{"compound": "ordered Cd2Ge0.5Si0.5O4", "space_group": "I-4, tetragonal", "method": "PBEsol", "formation energy per atom [eV/atom]": -1.62}
{"compound": "GeSSe", "system": "sheet", "method": "PBEsol", "remark": "doubtful", "work function [eV]": 5.55}
{"compound": "CsGeI3", "space_group": "P4/mbm", "method": "MACE-MPA-0 (machine-learned potential)", "volume [Å³/atom]": 43.7, "lab value": "CsGeI3 (R3m): volume 42.79 Å³/atom (293 K, diffraction)"}
{"compound": "rutile-type O2Si", "system": "pressure: 9 GPa", "method": "r2SCAN", "calculated Eg^dir [eV]": 6.197, "lab value": "O2Si (P42/mnm) at ambient pressure: optical gap 8.75 eV (single crystal, 290 K, optical absorption threshold)"}
{"compound": "C", "space_group": "R-3, rhombohedral", "method": "SCC-DFTB (tight binding)", "structural energy difference relative to the P63/mmc form [meV per atom]": 908.6}
{"compound": "BGaNP", "space_group": "P3m1, trigonal", "system": "pressure: 2 GPa", "method": "LDA", "electronic density of states near the Fermi level (within about 0.2 eV) [states/eV per atom]": 0.164, "Fermi velocity averaged over the Fermi surface [10⁵ m/s]": 11.75}
{"compound": "strontiofluorite (F2Sr)", "method": "PET-OMAD-S (machine-learned potential)", "volume [Å³/atom]": 15.9, "lab value": "volume 15.54 Å³/atom (diffraction)"}
{"compound": "Ag2TmY", "space_group": "Fm-3m, cubic", "system": "(111) biaxial strain, ε = -1.5%", "method": "PBE", "electronic density of states near the Fermi level (within about 0.2 eV) [states/eV per atom]": 2.339, "Fermi velocity averaged over the Fermi surface [10⁵ m/s]": 1.583, "spin polarization near EF [%]": -72.83, "maximum local spin moment [μB]": 1.329, "elastic strain energy [meV per atom]": 3.999, "⟨σ∥⟩ (tension positive) [GPa]": -1.766}
{"compound": "PbGeSi14", "space_group": "P-42m", "method": "MACE-MPA-0 (machine-learned potential)", "B0 [GPa]": 78}
{"compound": "Sr2ZrSnO6", "space_group": "P4/mmm", "method": "mBJ", "remark": "doubtful", "direction-averaged hole mass mh (harmonic mean) [m0]": 1.732}
{"compound": "W2S3Te", "space_group": "Imm2", "method": "PBE", "remark": "doubtful: the gap is so narrow that the bands may be inverted", "direction-averaged hole mass mh (harmonic mean) [m0]": 1.399}
{"compound": "As2CdSrZn", "space_group": "P3m1, trigonal", "system": "(0001) biaxial strain, ε = +1%", "method": "PBEsol", "remark": "doubtful: the gap is so narrow that the bands may be crossed or inverted", "calculated E_gap [eV]": 0.08}
{"compound": "SiTi", "space_group": "Cmmm, orthorhombic", "system": "ε_[100] = -1%, uniaxial", "method": "LDA", "volume [Å³/atom]": 13.8}
{"compound": "Ga3SeTe2", "system": "freestanding sheet, isotropic in-plane strain of +4.5%", "method": "PBE", "⟨dNN⟩ [Å]": 2.576, "height difference Δz between the highest and lowest atoms [Å]": 5.099, "shortest center-to-vertex distance in the Se coordination polyhedron [Å]": 2.509, "distance from selenium to the furthest atom in its first coordination sphere [Å]": 2.611}
{"compound": "ordered W0.5Mo0.5S1.5Se0.5", "space_group": "P3m1, trigonal", "system": "(0001) biaxial strain, ε = -0.5%", "method": "WC", "calculated Eg^dir [eV]": 1.685}
{"compound": "Al3Sn", "space_group": "I4/mmm", "method": "PBEsol", "volume [Å³/atom]": 19.1}
{"compound": "1T-VS2", "space_group": "P-3m1", "system": "on the lattice of TiS2", "method": "LDA", "remark": "without LO-TO splitting", "highest optical phonon frequency at Γ [cm^-1]": 371, "lab value": "unstrained VS2 (P-3m1): highest zone-centre phonon 390 cm⁻¹ (powder, 5 K, far-infrared absorption in a CsI pellet)"}
{"compound": "AgMo", "space_group": "P-6m2, hexagonal", "method": "PBEsol", "volume [Å³/atom]": 15.9}
{"compound": "CdHg5S6", "space_group": "Pm, monoclinic", "system": "(001) biaxial strain, ε = -0.75%", "method": "PBE", "lattice parameter a [Å]": 7.266, "unit-cell parameter b [Å]": 4.201, "c-axis lattice parameter [Å]": 10.42, "theoretical density [g/cm3]": 6.826, "⟨dNN⟩ [Å]": 2.578, "shortest center-to-vertex distance in the Hg coordination polyhedron [Å]": 2.583}
{"compound": "rhombohedral BaTiO3", "space_group": "R3m", "method": "revPBE", "calculated Eg^dir [eV]": 2.725, "lab value": "BaTiO3 (tetragonal, P4mm): smallest direct gap 3.05 eV (single crystal, 298 K, from k^2 extrapolation, optical absorption edge)"}
{"compound": "YHf2Ta", "space_group": "Pmm2", "system": "-1.6% biaxial strain in the (001) plane", "method": "PBE", "volume [Å³/atom]": 22.7}
{"compound": "AlSb", "space_group": "F-43m", "method": "LDA", "calculated E_gap [eV]": 1.12, "lab value": "band gap 1.6 eV"}
{"compound": "CO2", "space_group": "R32, rhombohedral", "method": "SevenNet-l3i5+D3(BJ) (machine-learned potential)", "volume [Å³/atom]": 9.2, "lab value": "CO2 (Pa-3): volume 14.82 Å³/atom (150 K, diffraction)"}
{"compound": "Ag2HgNi", "space_group": "C2/m, monoclinic", "system": "(100) biaxial strain, ε = +1.6%", "method": "PBE", "distance from mercury to the furthest atom in its first coordination sphere [Å]": 3.032, "perpendicular strain ε⊥ along the (100) normal [%]": -1.909}